PtV2P2Br2 in #12, -1% uniaxial strain along [100]; PBE; cell volume per atom 19.0 Å³ per atom
Ge4S2SeTe, nanosheet; HSE06; calculated lowest direct band-gap energy E_dir 1.310 eV
InGaAlP3 in #156; r²SCAN; electron effective mass 0.15 m_e
AgAsBr4 in #12; PBE+D3 (remark: doubtful); direction-averaged hole mass m_h (harmonic mean) 1.610 m_e
MgCdZn2O4 in #160, +2.25% biaxial strain in the (11-20) plane; PBEsol; cell volume per atom 13.1 Å³ per atom
alpha-Ta5Si3 in #140; SevenNet-l3i5 (machine-learned potential); cell volume per atom 16.1 Å³ per atom [measured: volume 15.44 Å³/atom (diffraction)]
BaMoP2O8 in C2/m; LAK (remark: doubtful); D(E) averaged from about 0.4 eV below to about 0.4 eV above E_F 0.212 states/eV per atom; near-E_F spin polarization 100 %
Mg4SnSiO8 in #82; MACE-MPA-0 (machine-learned potential); cell volume per atom 12.9 Å³ per atom
Nb3TaN4 in Pm-3m; PBE; B_0 316 GPa
ZrSiO4 in #216; PBE; calculated lowest direct band-gap energy E_dir 4.889 eV
Th3Al2 in P4/mbm, +3% biaxial strain in the (001) plane; PBEsol (remark: without LO-TO splitting); maximum zone-center phonon frequency (no LO-TO splitting) 295 cm-1
Ru3Co in #44; WC; net spin moment 0.10 μB per atom